DFT results

[r2SCAN meta-GGA] orthorhombic Al1 Ga1 Mo1 in Cmcm, #63: bulk elastic modulus = 161 GPa
[GGA-PBEsol] orthorhombic As2 Pd3 Se4 in Pbca, #61: bulk elastic modulus = 105 GPa
[r2SCAN meta-GGA] monoclinic Co9 Fe5 Ni1 Si5 in P21, #4: bulk elastic modulus = 219 GPa
[r2SCAN meta-GGA] tetragonal Al1 Co8 Ga3 Ta4 in I4/mmm, #139: bulk elastic modulus = 218 GPa
[r2SCAN+U+rVV10] trigonal Ag2 Mn1 O6 Te1 in P-31c, #163: bulk elastic modulus = 124 GPa
[r2SCAN meta-GGA] Ni3Pt2Ga10 in I4/mmm: bulk elastic modulus = 127 GPa
[r2SCAN meta-GGA] cubic germanium(II) telluride (GeTe) in P213, #198: bulk elastic modulus = 16 GPa [experimental value: GeTe (R3m): bulk modulus 36.7 GPa (resonant ultrasound spectroscopy at room temperature)]
[r2SCAN+rVV10] orthorhombic Ba3 O13 Rb2 Rh1 Ta3 in Cmcm, #63: bulk elastic modulus = 128 GPa
[r2SCAN+rVV10] monoclinic As3 Sb1 Se6 in P21/m, #11: bulk elastic modulus = 27 GPa
[r2SCAN meta-GGA] Ta2OsAl3 in P63/mmc: bulk elastic modulus = 204 GPa
[r2SCAN meta-GGA] tetragonal Be2 Ir2 Mg1 in P4/mbm, #127: bulk elastic modulus = 193 GPa
[r2SCAN+rVV10] Hg7SnAs4I6 in P213: bulk elastic modulus = 37 GPa
[r2SCAN meta-GGA] Hf4Zr2SiN8 in I4/mmm: bulk elastic modulus = 255 GPa
[r2SCAN meta-GGA] hexagonal-diamond Ge in P63/mmc: bulk elastic modulus = 71 GPa [experimental value: Ge (diamond, Fd-3m): bulk modulus 75.2 GPa (300 K)]
[r2SCAN+rVV10] triclinic In1 Mg1 O5 P1 in P-1, #2: bulk elastic modulus = 114 GPa
[r2SCAN meta-GGA] tetragonal Ag1 Pt1 W1 in I4mm, #107: bulk elastic modulus = 200 GPa